First-principles data

Experimentally, Ca3SiO5 (Cm) has a volume of 13.36 Å³/atom (diffraction). r2SCAN gives Ca3SiO5 (I4/mcm, tetragonal) a V/N of 12 Å³ per atom. PET-OMat-S (machine-learned potential) gives Cd3Zn8 (C2/m) a minimum optical phonon frequency ω_min at the Γ point (imaginary modes negative) of 29.41 1/cm. PBEsol gives Li2PbNb2O7 (I4/mmm, tetragonal) a hole effective mass m_h* harmonically averaged over directions of 1.019 m_e. HSEsol gives InZnI3 (C2/m, monoclinic) a threshold energy for strong absorption (10 per micrometer) of 3.658 eV, a reflectivity R(λ = 589 nm) of 16.91 %, a real part of the complex refractive index at 589 nm of 2.397, an extinction coefficient κ (λ = 589 nm) of 0.000, a real part of the complex refractive index at 193 nm of 1.559 and an extinction coefficient κ (λ = 193 nm) of 1.486. HSE06 predicts that ordered Mg0.2Cd0.4Hg0.4Se (I-4m2, tetragonal) ((001) biaxial strain, ε = +0.8%) has a calculated bandgap of 1.0 eV. revTPSS gives UPtCu4 (F-43m, cubic) (remark: doubtful: the gap is so narrow that the bands may be crossed or inverted) a calculated bandgap of 0.1 eV. MACE-MPA-0 (machine-learned potential) predicts that BaSr3O3 (Imm2, orthorhombic) ((001) biaxial strain, ε = -0.5%) has a V/N of 29 Å³ per atom. HSE06 gives Cd4Mg3S6Se (R3m, rhombohedral) a heat of formation of -1.1 eV per atom. WC gives ordered ScTe0.75Se0.25 (Fm-3m, cubic) (remark: doubtful: it includes the strain energy of another functional's geometry) a configurational energy (Cmmm ordering taken as zero) of 52.31 meV per atom. r2SCAN gives AgBGeS4 (I-4, tetragonal) an elastic tensor component C13 of 51.71 GPa, an elastic tensor component C33 of 78.21 GPa, an elastic tensor component C44 of 29.32 GPa, a Hill-averaged Poisson ratio of 0.322, an isotropic aggregate V_P of 4.844 km/s and a speed of sound (shear waves, polycrystal) of 2.482 km/s. PBEsol gives LiCu3 (Pm-3m, cubic) a Voigt–Reuss–Hill shear modulus of 44.55 GPa, an E_Hill of 118.0 GPa, an elastic tensor component C11 of 140.3 GPa, an elastic tensor component C12 of 97.32 GPa, an elastic tensor component C44 of 72.24 GPa and a Hill-averaged Poisson ratio of 0.324. HSE06 predicts that Pb2HgSeTe2 (I4/mmm) has a density of states within about 0.2 eV of the Fermi energy of 0.096 states/eV per atom. LDA predicts that CaRh3Si2 (P6/mmm, hexagonal) has a calculated bandgap of 0.0 eV. MACE-MPA-0 (machine-learned potential) predicts that La2TaNbN4O2 (Pm) has a Voigt–Reuss–Hill shear modulus of 85.20 GPa, an E_Hill of 215.9 GPa, a Hill-averaged Poisson ratio of 0.267, an isotropic aggregate V_P of 5.870 km/s, a speed of sound (shear waves, polycrystal) of 3.309 km/s and an elastic Debye temperature θ_D of 458.6 K. r2SCAN predicts that V2OH2F2 (C2/c, monoclinic) (remark: doubtful) has a hole effective mass m_h* harmonically averaged over directions of 3.815 m_e. r2SCAN gives Lu2Cr2C3 (C2/m) (+1.6% biaxial strain in the (100) plane, other dimensions held) a mean nearest-neighbor separation of 2.067 Å, a distance from lutetium to the closest atom in its first coordination shell of 2.410 Å and a largest Lu–ligand distance in the first coordination shell of 2.577 Å. PET-OMAD-S (machine-learned potential) predicts that Hf2Nb2B3 (C2/m) (+1% biaxial strain in the (001) plane) has an energy relative to the unstrained structure of 3.114 meV per atom and a ⟨σ_∥⟩ (tension positive) of 3.282 GPa. Measurements on unstrained ZrS3 (P21/m) find a hole mass of 0.49 m_e (along a, nano-ARPES). rev-vdW-DF2 gives ZrS3 (P21/m) (-0.75% uniaxial strain along [001]) a hole effective mass m_h* harmonically averaged over directions of 0.681 m_e, an energy relative to the unstrained structure of 0.229 meV per atom and a tension-positive uniaxial stress of -0.351 GPa. SevenNet-0 (machine-learned potential) predicts that Fe7Ni9 (I4/mmm, tetragonal) (remark: not the ground state; doubtful: it relaxed to a cell whose proportions differ from the given one's by over 8%) has a bulk modulus of 143 GPa. PET-OMat-S (machine-learned potential) gives MnCoC2 (Pm) (remark: without LO-TO splitting) a top zone-centre optical mode of 1059 1/cm. WC gives Fe6PtPd (Fm-3m, cubic) a density of states within about 0.2 eV of the Fermi energy of 1.139 states/eV per atom, a spin polarization near the Fermi level of -51.78 % and a largest single-site spin moment (m_max) of 2.649 μ_B. BEEF-vdW gives PdCuSbSeS (Cmc2_1, orthorhombic) a calculated bandgap of 0.0 eV. HSE06 gives BaCoC2O6 (R-3m, rhombohedral) (ferromagnetic (10-11) planes stacked antiferromagnetically) a largest single-site spin moment (m_max) of 2.715 μ_B. HSE06 predicts that In7Te10 (R32, rhombohedral) ((0001) biaxial strain, ε = +1.5%) has a calculated bandgap of 1.7 eV.